formula, space group, system, functional, remark, result, experimental value
(111)-oriented silicon-I surface, -, "15.8 Å film, hydrogen-capped", DFT (PBE), -, excess energy per unit surface area vs. the bulk and free H2 molecules 0.119 J/m², -
monoclinic ordered Al0.8In0.2As0.6Sb0.4, "Cm, #8", -, PET-MAD-S 1.6 (machine-learned potential), -, E_f -0.41 eV atom⁻¹, -
NaCu2, Fd-3m, "Zr substituting for Na, 1 in 8", r²SCAN+SOC, -, density of states within about 0.4 eV of the Fermi energy 0.363 states/eV per atom, -
AgCu6, C2/m, "(001) surface, 17.2 Å film", r2SCAN meta-GGA, -, surface energy γ 1.91 J/m², -
tetragonal ordered Ge0.75Si0.25, "P-4m2, #115", "Al-on-Ge substitution (Al(Ge)) (next to 4 Ge), 1 in 24", DFT (PBE), -, lattice parameter a 4.020 Å; c-axis length 5.699 Å; ⟨d⟩ from the doped site to its 4 NNs 2.478 Å; change in average atomic volume 0.181 %, -
In5GaP6, P-4m2, "neutral Ga-on-In antisite (site 1 of 3), 24-atom cell, from the pure elements", DFT-LDA, doubtful: it includes the strain energy of another functional's geometry, E_f -0.21 eV, -
trigonal Sn3RbCs2I9, "P-3m1, #164", -, PET-OMAD-S (machine-learned potential), -, mean atomic volume 46.0 Å3/atom, -
(010)-oriented orthorhombic CrTiH surface, "Amm2, #38", 6.4 Å film, PW91, doubtful, electron work function 3.09 eV, -
Ta3Fe, Fm-3m, -, DFT (PBEsol), -, mean atomic volume 15.6 Å3/atom, -
(11-20)-oriented rhombohedral TiCuO2 surface, "R-3m, #166", 8.7 Å film, rev-vdW-DF2, -, electron work function 3.60 eV, -
monoclinic ordered Ga1.5Al0.5BP3, "Cm, #8", -, r2SCAN meta-GGA, -, B_0 105 GPa, -
tetragonal BaLi4N2, "I41/amd, #141", -, DFT (PBEsol), -, "computed direct gap E_g,dir 0.970 eV", -
tetragonal ordered CsIn0.5Al0.5Br2Cl, "I4/mmm, #139", -, DFT (PBE), -, hole eff. mass (directional harmonic avg.) 0.879 mₑ; max. Γ phonon freq. (computed cell) 346.6 1/cm, -
tetragonal ordered Hf0.5Zr0.5SiO4, "I-4m2, #119", "neutral Hf on the Si site (Hf(Si)) (site 2 of 2), 36-atom cell, from the pure elements", rVV10, doubtful: it includes the strain energy of another functional's geometry, E_f 2.02 eV, -
stishovite (silicon dioxide), -, "neutral Si vacancy defect (Vac(Si)), 24-atom cell", r2SCAN meta-GGA, -, computed widest gap in the density of states around E_F 5.802 eV; computed energy gap between occupied and unoccupied states 0.000 eV, "undoped SiO2 (P42/mnm): optical gap = 8.75 eV (single crystal, 290 K, optical absorption threshold)"
orthorhombic ordered CdS0.2Se0.8, "Imm2, #44", "neutral Cd vacancy defect (Vac(Cd)) (next to 4 Se), 30-atom cell, from the pure elements", r2SCAN meta-GGA, -, E_f 3.89 eV, -
PdSe2, Pa-3, "(001) surface, 12.5 Å film", DFT (PBEsol), -, density of states within about 0.2 eV of the Fermi energy 0.467 states/eV per atom, -
rhombohedral NbHfC2, "R-3m, #166", "Zr-on-Nb substitution (Zr(Nb)), 1 in 7", AM05, -, density of states within about 0.4 eV of the Fermi energy 0.292 states/eV per atom, -
(100)-oriented orthorhombic Ti2CSi surface, "Pmn21, #31", 4.5 Å film, DFT (PBE), -, density of states within about 0.2 eV of the Fermi energy 0.737 states/eV per atom, -
WMoO6, Pm, -, rev-vdW-DF2, doubtful, hole eff. mass (directional harmonic avg.) 1.774 mₑ, -
trigonal Zn2PBr, "P3m1, #156", "2D sheet, 4 layers", MS2, doubtful, conduction band minimum below the vacuum level 3.80 eV, -
trigonal ZrSSe, "P3m1, #156", "2D sheet, 2 layers", r²SCAN+D3(BJ), -, mean nearest-neighbor separation 2.606 Å; geometric thickness (center to center of the outermost atoms) 9.043 Å; average spacing between adjacent layers 6.037 Å, -
monoclinic ordered Hf0.25Zr0.75N, "C2/m, #12", "neutral Zr vacancy defect (Vac(Zr)) (site 1 of 3), 32-atom cell", r2SCAN meta-GGA, -, density of states within about 0.4 eV of the Fermi energy 0.237 states/eV per atom, -
(100)-oriented monoclinic ordered CoGe0.5Si0.5 surface, "P21, #4", 8.9 Å film, PW91, doubtful: it includes the strain energy of another functional's geometry, surface energy γ 1.32 J/m², -